DFT results

Compound; Space group; System; Functional; Remark; Result; experiment
IrRhPt₂O₈; Pmmm; -; PBE; -; volume 11.0 Å³ per atom; -
(100)-oriented tetragonal YOF surface; -; 5.7 Å film; r2SCAN; -; surface energy 1.26 J/m²; -
In₃GaSe₄; Pm; isolated sheet, 2 layers; r2SCAN+D3(BJ); doubtful; electron affinity 4.58 eV; -
(010)-oriented Ge₅SSe₂Te₂ surface; Cm; 6.0 Å film; HSE06; doubtful: the cell's symmetry or starting geometry may have kept it from a lower structure; electron affinity 4.31 eV; -
Al; I4/mmm; Ag_Al, 1 in 36; MACE-MPA-0 (machine-learned potential); -; substitution energy 0.08 eV; -
Pt; Fm-3m; (001) surface, 3.9 Å film; PBE+SOC; -; density of states within about 0.2 eV of the Fermi level 1.696 states/eV per atom; -
(010)-oriented beta-NaFeO2-type MgSiN₂ surface; -; 12.9 Å film; HSE06@PBE; -; ionization potential 6.42 eV; -
(112̄0)-oriented CdGa₄As₄Se surface; R3m; 8.2 Å film; PBE; -; ionization potential 5.11 eV; -
SnGeSeTe; R3m; -; LDA; -; volume 26.4 Å³ per atom; -
AuPdSn2; P-3m1; -; PET-OMat-S (machine-learned potential); -; formation energy -0.36 eV per atom; -
TaMoSSe₃; P3m1; neutral Se_S, 24-atom cell; PBE+D3(BJ); -; density of states within about 0.4 eV of the Fermi level 0.359 states/eV per atom; -
Mg3ZnO4; Cmmm; neutral Mg vacancy (site 1 of 2), 32-atom cell, from the pure elements; PBE; -; formation energy 7.69 eV; -
(0001)-oriented NbCo₃ surface; P6₃/mmc; 4.1 Å film; rSCAN; doubtful: it includes the strain energy of another functional's geometry; surface energy 2.81 J/m²; -
ZrMoN2; P-6m2; (11-20) surface, 7.4 Å film; PBEsol; -; "mean distance to the nearest neighbour 2.093 Å; distance between the film's outermost nuclei 6.085 Å; shortest distance between two atoms 2.011 Å"; -
(110)-oriented zinc blende BSb surface; -; 9.3 Å film; PBEsol; -; ionization potential 4.74 eV; -
SnPtS2Se2; C2/m; -; PBE+D3(BJ); doubtful; density of states within about 0.2 eV of the Fermi level 0.056 states/eV per atom; -
behierite (BTaO₄); -; W_Ta, 1 in 6; WC; -; "calculated widest gap near the Fermi level 2.369 eV; calculated gap between filled and empty levels 0.604 eV"; -
(101̄0)-oriented AuAg surface; R3̄m; 6.8 Å film; MACE-MPA-0 (machine-learned potential); -; surface energy 0.77 J/m²; -
YLaSiGeO₇; P1; -; MACE-MPA-0 (machine-learned potential); -; volume 14.6 Å³ per atom; -
Al₂ZrO₅; Cmcm; -; PBE; doubtful; mean electron effective mass 1.56 electron masses; -
(112̄0)-oriented InGaBi₂ surface; R3̄m; 6.4 Å film; PW91; doubtful: it includes the strain energy of another functional's geometry; surface energy 0.33 J/m²; -
high-temperature tetragonal NbPO₅; -; -; HSE03; -; "calculated widest gap near the Fermi level 4.490 eV; calculated gap between filled and empty levels 4.490 eV"; -
(112̄0)-oriented MgSnN₂ surface; P3m1; 3.4 Å film; rev-vdW-DF2; -; electron affinity 4.56 eV; -
ScAlN₂; R3̄m; Si_Al, 1 in 7; PBEsol; -; "lattice constant a 3.011 Å; lattice constant c 14.72 Å; mean distance from the doped site to its 6 nearest neighbours 1.988 Å; change in volume per atom -1.307 %"; -
(001)-oriented rock salt AgCl surface; -; 5.5 Å film; PBEsol; doubtful: it includes the strain energy of another functional's geometry; surface energy 0.21 J/m²; -
CdF₂; -; isolated sheet; PBE; -; electron affinity 4.94 eV; -
(111)-oriented fcc Co surface; -; 8.1 Å film; PBEsol; -; net magnetic moment 1.70 μB per atom; -
TaP₂; C2/m; -; PBEsol; -; "lattice constant a 8.826 Å; lattice constant b 3.249 Å; lattice constant c 7.471 Å; density 8.631 g/cm³; mean distance to the nearest neighbour 2.445 Å; β of the conventional cell 119.2 °"; a = 8.869, b = 3.269, c = 7.499 Å (single crystal, single-crystal X-ray diffraction, on the paper's own axes), density = 8.41 g/cm³ (NbAs2 type)
Li₂TaNbO₆; R3; Hg_Li (site 1 of 2), 1 in 8; PET-OMat-S (machine-learned potential); -; substitution energy 4.90 eV; -
(001)-oriented TiGe₂O₆ surface; C2; 17.6 Å film; PET-OMAD-S+D3(BJ) (machine-learned potential); -; surface energy 0.84 J/m²; -
GaB5N5As; P1; -; GFN1-xTB (tight binding); -; calculated band gap 0.00 eV; -
(110)-oriented L10 MnGa surface; -; 13.4 Å film; PET-OMat-S (machine-learned potential); -; surface energy 1.30 J/m²; -